{"formula": "L12 PtNi3", "sg": "Pm-3m", "case": "+1.5% biaxial strain in the (001) plane, other dimensions held", "xc": "PBEsol+DMFT", "largest lasting moment of a d shell in the paramagnet [μB]": 0.365, "largest instantaneous moment of a d shell [μB]": 1.061, "mass enhancement of the quasiparticles": 2.118}
{"formula": "Na2YInO4", "sg": "No. 10", "case": "with the lattice vectors of Na2YBiO4", "xc": "r2SCAN", "remark": "without LO-TO splitting", "top optical phonon [cm-1]": 481}
{"formula": "Al4NP2Bi", "sg": "Pmm2", "xc": "N12", "remark": "doubtful: it relaxed to a cell whose proportions differ from the given one's by over 8%", "energy of formation [eV/atom]": -0.22}
{"formula": "In3ScAl2Sb6", "sg": "Pmm2", "xc": "N12", "hole mass (harmonic mean over directions) [m_e]": 0.134}
{"formula": "LaPtC2", "sg": "No. 38", "xc": "PET-OMat-S (machine-learned potential)", "volume [Å³/atom]": 15.6}
{"formula": "AuCuZnAl", "sg": "No. 99", "xc": "SCAN", "density of states within about 0.2 eV of the Fermi level [states/eV per atom]": 0.220, "mean Fermi velocity [10⁵ m/s]": 10.74}
{"formula": "VFeRhPt", "sg": "Pmmm", "xc": "PET-OMat-S (machine-learned potential)", "bulk modulus [GPa]": 131}
{"formula": "MgLa2Y", "sg": "P4mm", "xc": "MACE-MPA-0 (machine-learned potential)", "volume [Å³/atom]": 32.6}
{"formula": "LuTaO4", "sg": "I41/a", "xc": "r2SCAN", "hole mass (harmonic mean over directions) [m_e]": 2.018, "energy relative to the C2/c structure [meV/atom]": 10.45}
{"formula": "BaNiBiO6", "sg": "No. 149", "xc": "TM", "density of states within about 0.2 eV of the Fermi level [states/eV per atom]": 0.879, "spin polarisation near the Fermi level [%]": -91.03, "largest spin moment on one atom [μB]": 0.160}
{"formula": "Na2LiInBr6", "sg": "No. 146", "xc": "r2SCAN", "mean electron mass [m_e]": 0.74}
{"formula": "MgZn2O3", "sg": "No. 119", "experiment": "MgZn2O3 (alloy, P63mc): band gap = 3.99 eV (film, optical transmission)", "xc": "RS-DDH", "theoretical band gap [eV]": 3.79}